Simulation summary

[DFT-PBEsol] Pb5CdSe3S3 in P4/mmm, tetragonal (remark: without LO-TO splitting): highest Γ-point phonon frequency = 196 cm⁻¹
[DFT-r2SCAN] Hf2Nb2WC5 in R3m, rhombohedral, under 3 GPa: unit-cell parameter a = 3.182 Å, cell parameter along the c axis = 77.88 Å, crystal density = 11.48 g/cm³, average distance from each atom to its closest neighbor = 2.235 Å, shortest Nb–X distance (X in the first shell) = 2.221 Å, longest Nb bond length in the first coordination shell = 2.263 Å
[EAM (force field)] CoNi2Pd in P4/mmm, tetragonal: mean atomic volume = 12 A^3/atom
[DFT-PBEsol] V2Ti2O7 in C2/m, monoclinic: mean atomic volume = 12 A^3/atom
[DFT-r2SCAN] TiPt3Au2 in Cmmm, orthorhombic: ΔHf = -0.5 eV atom⁻¹
[LDA+U] MgVO3 in Cmcm, -2% biaxial strain in the (010) plane: magnetic moment per atom = 0.2 μB/atom
[DFT-PBEsol] CsKOsO4 in I-4, tetragonal, cell parameters taken from CsRbOsO4: isotropic shear modulus μ (Hill approximation) = 4.45 GPa, VRH-averaged elastic modulus E = 11.96 GPa, elastic stiffness c11 = 24.40 GPa, elastic stiffness c12 = 8.20 GPa, elastic stiffness c13 = 8.24 GPa
[HSE03] Nb4W5 in I4/mmm, tetragonal, +2.4% [110] uniaxial strain: density of states within about 0.2 eV of the Fermi energy = 0.530 states/eV per atom
[DFT-HSE06] Ag2SiTe3 in Imm2: isotropic shear modulus μ (Hill approximation) = 14.62 GPa, VRH-averaged elastic modulus E = 39.35 GPa, Poisson's ratio (Voigt–Reuss–Hill average) = 0.345, polycrystalline longitudinal sound velocity = 3.306 km/s, aggregate shear-wave velocity VS = 1.607 km/s, ΘD (elastic) = 171.8 K
[TM] IrPb in P63/mmc: density of states within about 0.2 eV of the Fermi energy = 0.463 states/eV per atom, Fermi-surface average of vF = 6.507 10⁵ m/s
[DFT-r2SCAN] Ta6HfRu in Cmmm, orthorhombic: mean atomic volume = 18 A^3/atom
[DFT-PBEsol] Ti4Mn3Ru in Pmmm, -0.8% biaxial strain in the (001) plane: magnetic moment per atom = 0.2 μB/atom
[DFT-PBEsol] Ca5Au4In in P4/mmm: density of states within about 0.2 eV of the Fermi energy = 0.644 states/eV per atom
[PBEsol+DMFT] IrRu6 in R-3m: largest long-lived d-shell local moment in the paramagnetic state = 0.142 μB, max. instantaneous d moment = 1.594 μB, ratio of the quasiparticle effective mass to the band mass = 1.197
[DFT-HSE06] ilmenite-type magnesium metagermanate, -1% [1-100] uniaxial strain: calculated smallest direct gap = 6.196 eV, strain energy per atom = 1.030 meV per atom, longitudinal stress in uniaxial tension (+) or compression (−) = -3.186 GPa; vs observed: unstrained MgGeO3 (Pbca): optical gap = 5.68 eV (polycrystal, 295 K, diffuse reflectance)
[DFT-r2SCAN] cubic double perovskite ScPb2TaO6, under 6 GPa: mean atomic volume = 13 A^3/atom
[PET-MAD-S 1.6 (machine-learned potential)] ordered Mg0.5Cd0.5Se in P-6m2, hexagonal: ΔHf = -1.0 eV atom⁻¹
[DFT-PBEsol] germanium(IV) selenide in I-42d, tetragonal: hole effective mass mh* harmonically averaged over directions = 0.386 m0
[DFT-r2SCAN] CuFe2Se4 in C2/m, monoclinic: magnetic moment per atom = 0.8 μB/atom
[r2SCAN+D3(BJ)] niobium(IV) sulfide in R-3m, rhombohedral, +3% [1-100] uniaxial strain: mean atomic volume = 20 A^3/atom
[DFT-r2SCAN] In3PAs2 in Imm2, orthorhombic, -1.6% isotropic strain within the (001) plane: longest P bond length in the first coordination shell = 2.563 Å, strain along the (001) plane normal = 1.721 %
[SCAN+rVV10] ScSn2TaO6 in Fm-3m, cubic: ΔHf = -2.5 eV atom⁻¹
[SCAN+rVV10] LaPdIn4Ga2 in P4/mmm: calculated band gap = 0.0 eV
[PET-OMat-S (machine-learned potential)] DyCo3B2 in P6/mmm: mean atomic volume = 11 A^3/atom; vs observed: volume = 11.02 Å³/atom (diffraction)